Computed values

Crystal & Symmetry & observed & Functional & Result \\
\hline
Pd₅Sc₄Zn & #123 & - & DFT-r2SCAN & mean net atomic charge of Sc from Bader analysis 1.60 e; mean net atomic charge of Pd from Bader analysis -1.35 e; mean net atomic charge of Zn from Bader analysis 0.32 e \\
Ga₃GeNb₁₂ & #47 & - & DFT-r2SCAN & V/N 17 A^3/atom \\
Cr₃Li₂O₈W & #9 & - & r2SCAN+U & m*h,b 1.8 m₀; mh* (20° from c) 2.0 m₀; hole eff. mass (20° from bc-plane normal) 4.6 m₀ \\
ScZr3Ru4 & Pmmm & - & DFT-r2SCAN & orbital-resolved DOS at EF for Sc 3d (eV⁻¹ per Sc atom) 0.15; orbital-resolved DOS at EF for Zr 4d (eV⁻¹ per Zr atom) 0.19; orbital-resolved DOS at EF for Ru 4d (eV⁻¹ per Ru atom) 0.17 \\
Ca5Ta4O15 & P-3c1 & - & DFT-r2SCAN & electron effective mass for density of states calculations 1.7 m₀; CB effective density of states at 300 K 5.3e+19 cm⁻³; CB1–CB2 separation 0.00 eV; effective mass of holes 9.4 m₀; density-of-states mass md* for holes 17 m₀; VB effective density of states at 300 K 1.8e+21 cm⁻³ \\
CuPtS2 & Pmna & - & DFT-r2SCAN & σ_abs/V for a small spherical nanoparticle in water at λ = 400–700 nm 11 μm²/μm³; σ_abs/V for a small spherical nanoparticle in water at λ = 700–1350 nm 3.7 μm²/μm³ \\
Er₄Ge₆Ir₇ & #229 & - & DFT-r2SCAN & distance between the nearest iridium and germanium atoms 2.57 Å; distance between the nearest erbium and iridium atoms 2.94 Å \\
CrN & I4/m & CrN (Pnma): bulk modulus = 243 GPa (zero-pressure modulus from compression) & DFT-r2SCAN & normalized volume derivative of the magnetic moment, (V/M)(dM/dV) 2.32; bulk modulus −V(∂P/∂V) 88.3 GPa \\
NaHgAsO4 & Cmcm & - & DFT-r2SCAN & Hg 5d orbital occupancy per atom 9.8; mean energy of the filled mercury 5d states measured from the valence band edge -4.93 eV; As 4s orbital occupancy per atom 0.5; mean energy of the filled arsenic 4s states measured from the valence band edge -8.18 eV; As 4p orbital occupancy per atom 1.2; mean energy of the filled arsenic 4p states measured from the valence band edge -4.40 eV \\
Ca₂Ga₄IrZn₃ & #115 & - & DFT-r2SCAN & bare conduction-electron plasma energy Ep 5.31 eV; minimum Drude plasma frequency over polarization directions 3.28 eV; lowest volume plasmon energy Ep 13.72 eV; LSPR quality factor −ε′/ε″ (λ = 633 nm) 0.89; solar absorptance of an opaque sample 33 %; luminous transmittance of a 10 nm thick film 31 % \\
CuLa₂Zn₇ & #115 & - & DFT-r2SCAN & magnitude of the Cu quadrupole coupling constant 25.3 MHz; max. NQR freq. (Cu) 12.6 MHz \\
BaCaCuO₃ & #12 & - & DFT-r2SCAN & average electron effective mass 1.90 m₀ \\
KSmS2 & R-3m & - & r2SCAN+rVV10 & ab-plane effective electron mass 0.50 m₀; me*[001] 0.72 m₀ \\
CsNaZrS3 & Cmcm & - & DFT-r2SCAN & r2SCAN gap without SOC 2.14 eV \\
beta-Cu2V2O7 & C2/c & - & DFT-r2SCAN & average QTAIM atomic volume of Cu 10.8 Å3; average QTAIM atomic volume of V 7.6 Å3; average QTAIM atomic volume of O 15.5 Å3 \\
B₂Co₂Mg & #70 & - & DFT-r2SCAN & density of states at the Fermi level 0.086 per eV per atom \\